Task: estimate the SevenNet-l3i5+D3(BJ) (machine-learned potential) result for Rb$_2$CaH$_2$Cl$_2$ (#123).
Answer: lowest ω$_{opt}$(Γ) (< 0 if imaginary) 38.38 cm^-1

Measurements on unstrained Ni3S2 (R32) find a volume of 13.50 Å³/atom (diffraction).
Task: estimate the DFT (PBEsol) result for Ni$_3$S$_2$ (#155) (-2.4% [11-20] uniaxial strain).
Answer: V/N 12.8 Å³ per atom